triclinic niobium trisulfide, (001) biaxial strain, ε = +1.6% by DFT-PBEsol → calculated energy gap 0.34 eV [experiment: unstrained NbS3 (P-1): band gap = 1.0 eV (photoconduction edge)]